Computed values

When the ZnO(10−10) (wurtzite type)/Ru(0001) interface is calculated with r2SCAN+rVV10 (remark: this method failed a lab check: a work of adhesion's change between two substrates), the reversible work per unit area to separate the interface into two free surfaces is 1.95 J/m^2, the min(W_sep, 2γ_metal) is 1.95 J/m^2 and the Young's contact angle is 114 °. When cubic RuAl(110) on cubic InAs(110) is calculated with r2SCAN+rVV10 (remark: this method failed a lab check: work of separation), the work per unit area to separate the interface into two free surfaces is 2.21 J/m^2. When monoclinic Al2O3(100) on orthorhombic CoAsS(100), lattice match 2 is calculated with r2SCAN+rVV10, the work per unit area to separate the interface into two free surfaces is 0.412 J/m^2, the shortest interfacial contact distance is 2.86 Å and the interfacial dipole energy is 0.208 eV. We ran r2SCAN meta-GGA on Nb3Zr on amorphous ZrO2 (remark: a learned potential made the glass; this method failed a lab check: effective work function on HfO₂) and found that its effective metal work function is 3.77 eV. When cubic NaF(100) on top of cubic BaSnO3(100) is calculated with r2SCAN+rVV10 with HSE06 band edges, the VBM of NaF relative to BaSnO3 is -2.62 eV and the CBM of NaF relative to BaSnO3 is 3.63 eV. When GaP/InxGa1−xP (x = 0.375), coherently strained to (001)-oriented In0.125Ga0.875P is calculated with HSE06 + spin-orbit coupling, the CBM of In0.375Ga0.625P relative to GaP is 0.0602 eV, the VBM of GaP relative to In0.375Ga0.625P is -0.0811 eV, the calculated band gap of GaP is 2.07 eV and the calculated band gap of In0.375Ga0.625P is 2.05 eV. We ran HSE06 + spin-orbit coupling on InxGa1−xAs (x = 0.8125)/In0.6875Ga0.3125As0.75Sb0.25, coherently strained to (001)-oriented In0.625Al0.375As and found that its CBM of In0.6875Ga0.3125As0.75Sb0.25 relative to In0.8125Ga0.1875As is 0.105 eV, its VBM of In0.8125Ga0.1875As relative to In0.6875Ga0.3125As0.75Sb0.25 is -0.308 eV, its calculated band gap of In0.8125Ga0.1875As is 0.412 eV and its calculated band gap of In0.6875Ga0.3125As0.75Sb0.25 is 0.209 eV. When F-43m ZnTe(110) on Pnma Ca2Si(100), fit 2 is calculated with r2SCAN+rVV10, the work per unit area to separate the interface into two free surfaces is 1.34 J/m^2, the shortest interfacial contact distance is 2.30 Å and the interfacial dipole energy is 2.31 eV. When the WSi2(110)/monolayer MoSe2 contact is calculated with r2SCAN+rVV10 with HSE06 band edges (remark: this method failed a lab check: a barrier's change between two contacts, against spectra), the Φ_Bn is 0.617 eV and the Φ_Bp is 1.19 eV. When NiY4Ge8 [Pmm2] is calculated with r2SCAN meta-GGA, the mean atomic volume is 20.2 Å³ per atom. We ran r2SCAN+rVV10 on the TaN-terminated Ta2N(10−11) (ε-Fe2N type)/Sn(100) interface and found that its reversible work per unit area to separate the interface into two free surfaces is 1.88 J/m^2, its min(W_sep, 2γ_metal) is 1.19 J/m^2, its Young's contact angle is 0 ° and its interlayer distance at the interface is 2.08 Å. We ran r2SCAN+rVV10 on Fm-3m TbAs(100) on R-3m CuGaO2(01-12) (remark: this method failed a lab check: work of separation) and found that its work per unit area to separate the interface into two free surfaces is 0.970 J/m^2. We ran HSE06 hybrid DFT on Al2GaN3 [Cm] and found that its calculated band-gap energy is 4.72 eV. As measured, Al2GaN3 (alloy, P63mc) has a band gap of 4.87 eV (film, optical transmittance and reflectance). When L12 NbIr3(111) on orthorhombic CaAg(010) is calculated with r2SCAN+rVV10, the work per unit area to separate the interface into two free surfaces is 2.53 J/m^2, the shortest interfacial contact distance is 2.73 Å and the contact potential difference Φ(NbIr3) − Φ(CaAg) is 2.61 eV. We ran r2SCAN+rVV10 on K2CaSe2O6 [R-3m] and found that its interfacial adhesion work W_adh with Ag(111) at the r²SCAN+rVV10 level is 0.27 J/m^2, its Ag(111) interface energy σ_int from r2SCAN+rVV10 is 1.26 J/m^2 and its r2SCAN+rVV10 wetting ratio with Ag(111) is 0.11. When Fm-3m AcH2(110) on I-42d ZnGeAs2(101) is calculated with r2SCAN+rVV10 with HSE06 band edges (remark: this method failed a lab check: a barrier's change between two metals on one substrate), the Φ_Bn is 0.428 eV and the Φ_Bp is 0.594 eV. We ran r2SCAN+rVV10 with HSE06 band edges on R-3m AgScO2(01-12) on I-42d SiO2(110) and found that its VBM of AgScO2 relative to SiO2 is 2.07 eV and its CBM of AgScO2 relative to SiO2 is -2.24 eV. When Pnma Ru4Si3(010) on I41/a SrZnF4(001) is calculated with r2SCAN+rVV10, the shortest interfacial contact distance is 2.27 Å and the interfacial dipole energy is 0.663 eV. We ran r2SCAN+rVV10 with HSE06 band edges on LaOI on MgAl2S4 and found that its CBM of LaOI relative to MgAl2S4 is 0.445 eV. When C2/c Ta2O5(111) on R-3m BaNiF6(10-10) is calculated with r2SCAN+rVV10 with HSE06 band edges, the VBM of Ta2O5 relative to BaNiF6 is 2.44 eV and the CBM of Ta2O5 relative to BaNiF6 is 3.14 eV. We ran r2SCAN+rVV10 on cubic YIr2(110) on fcc Al(110) and found that its work per unit area to separate the interface into two free surfaces is 4.53 J/m^2, its shortest interfacial contact distance is 2.36 Å and its contact potential difference Φ(YIr2) − Φ(Al) is 0.296 eV. We ran r2SCAN+rVV10 with HSE06 band edges on fluorite-type NiSi2(111) on cubic BP(111)B, lattice match 2 (remark: this method failed a lab check: a barrier's change between two metals on one substrate) and found that its Φ_Bn is 1.16 eV and its Φ_Bp is 0.791 eV. We ran r2SCAN+rVV10 with HSE06 band edges on CsCl-type PrHg(111) on monoclinic CaGa4O7(100) (remark: this method failed a lab check: a barrier's change between two metals on one substrate; 4f levels left out) and found that its Φ_Bn is 0.107 eV and its Φ_Bp is 4.38 eV. When orthorhombic Ag2SeO4(011) on top of cubic BaSnO3(110) is calculated with r2SCAN+rVV10 with HSE06 band edges, the VBM of Ag2SeO4 relative to BaSnO3 is 0.216 eV and the CBM of Ag2SeO4 relative to BaSnO3 is -0.334 eV. We ran r2SCAN+rVV10 on orthorhombic V2B3(010) on orthorhombic AlGaN2(010) [wurtzite (10-10)] and found that its shortest interfacial contact distance is 1.99 Å and its interfacial dipole energy is -0.470 eV. When 1L-GaS/1L-HfNI is calculated with r2SCAN+rVV10 with HSE06 band edges (remark: this method failed a lab check: barrier for holes), the VBM of HfNI relative to GaS is 1.60 eV. When Fm-3m SrF2(110) on Fd-3m ZnCr2O4(110) is calculated with r2SCAN+rVV10 with HSE06 band edges, the VBM of SrF2 relative to ZnCr2O4 is -3.82 eV and the CBM of SrF2 relative to ZnCr2O4 is 0.994 eV. We ran r2SCAN+rVV10 with HSE06 band edges on Pna21 ZnSiN2(010) on P21/c TaON(100) and found that its VBM of ZnSiN2 relative to TaON is -0.349 eV and its CBM of ZnSiN2 relative to TaON is 1.45 eV. We ran r2SCAN+rVV10 on trigonal MgO2H2(0001) on hexagonal ZnO(0001)B, lattice match 3 and found that its work per unit area to separate the interface into two free surfaces is 1.12 J/m^2 and its shortest interfacial contact distance is 1.56 Å. We ran dielectric-dependent PBE0 on a-AlLaO3 deposited on GaN (remark: a learned potential made the glass) and found that its calculated insulator band gap is 6.15 eV. When Immm V3B4(001) on Cmcm VB(010) is calculated with r2SCAN+rVV10, the work per unit area to separate the interface into two free surfaces is 8.55 J/m^2, the shortest interfacial contact distance is 2.31 Å and the contact potential difference Φ(V3B4) − Φ(VB) is 0.127 eV. When C15 NdMg2(100) on hexagonal GdInO3(10-10) is calculated with r2SCAN+rVV10 (remark: this method failed a lab check: work of separation), the work per unit area to separate the interface into two free surfaces is 2.61 J/m^2.